Computed values

When Al4 In3 P7 (#160) is calculated with DFT (PBEsol), the atomic volume is 22.5 Å^3/atom.
We ran HSE06 hybrid DFT on Al1 C1 V2 (#166) and found that its atomic volume is 11.9 Å^3/atom.
We ran r2SCAN meta-GGA on Cl5 Nb1 Rb2 Se1 (#107) and found that its atomic volume is 29.4 Å^3/atom.
When Fe1 Nb1 Ti2 V2 (#12) is calculated with r2SCAN meta-GGA, the atomic volume is 15.0 Å^3/atom.
We ran PET-MAD-S 1.6 (machine-learned potential) on C3 Ge1 Mo1 Ti1 (#156) ((0001)-plane biaxial strain: -0.8%) and found that its atomic volume is 12.6 Å^3/atom.
When ZrV2S5Se (Cm) is calculated with r2SCAN+rVV10, the atomic volume is 20.1 Å^3/atom.
When L10 CoPt ([001] axis strained uniaxially by -1%) is calculated with r2SCAN meta-GGA, the atomic volume is 13.3 Å^3/atom. As measured, unstrained CoPt (P4/mmm) has a volume of 13.34 Å³/atom (diffraction).
We ran HISS on Mg3 Si2 (#127) and found that its atomic volume is 19.0 Å^3/atom.
When In1 La2 Sn1 (#123) is calculated with SCAN+rVV10, the atomic volume is 29.8 Å^3/atom.
We ran optB88-vdW on Ge1 La1 P1 Ru2 (#107) and found that its atomic volume is 18.3 Å^3/atom.
We ran r2SCAN meta-GGA on chalcopyrite ZnSiP2 (I-42d) (-1% uniaxial strain along [110]) and found that its atomic volume is 18.8 Å^3/atom.
When As1 B2 Sb1 (#115) ([001] axis strained uniaxially by -1.5%) is calculated with r2SCAN meta-GGA, the atomic volume is 15.7 Å^3/atom.
We ran r2SCAN meta-GGA on Al1 Cd1 Cu1 S3 (#8) ((001)-plane biaxial strain: +2%) and found that its atomic volume is 20.8 Å^3/atom.
We ran r2SCAN meta-GGA on Ga5AlN6 (Cmmm) (-2% biaxial strain in the (001) plane) and found that its atomic volume is 9.0 Å^3/atom.
When Cd4 Se2 Sn1 Te3 (#160) is calculated with HSE06 hybrid DFT, the atomic volume is 26.6 Å^3/atom.
When MoSi2-type AlAu2 is calculated with DFT (PBEsol), the atomic volume is 16.1 Å^3/atom.
We ran rSCAN on Be1 S2 Zn1 (#115) and found that its atomic volume is 16.8 Å^3/atom.
When tetragonal BaPbO3 (I4/mcm) (-2% biaxial strain in the (100) plane) is calculated with optPBE-vdW, the atomic volume is 16.1 Å^3/atom. Measurements on unstrained BaPbO3 (C2/m) find a volume of 15.47 Å³/atom (diffraction).
We ran WC on Bi1 Br1 Ca1 S2 (#12) and found that its atomic volume is 26.6 Å^3/atom.
We ran PET-OMat-S (machine-learned potential) on Cd1 Mg2 Te5 Zn2 (#160) and found that its atomic volume is 32.9 Å^3/atom.
We ran r2SCAN+rVV10+SOC on In1 Pd1 Y1 (#189) and found that its atomic volume is 21.5 Å^3/atom.
When Mg1 Se2 Zn1 (#160) ((0001)-plane biaxial strain: -1.5%) is calculated with r2SCAN meta-GGA, the atomic volume is 24.0 Å^3/atom.
We ran BEEF-vdW on Bi2 Cs2 O5 (#1) ([100] axis strained uniaxially by -0.75%) and found that its atomic volume is 25.2 Å^3/atom.
When IrAuIn2 (Fm-3m) is calculated with TPSS, the atomic volume is 18.2 Å^3/atom.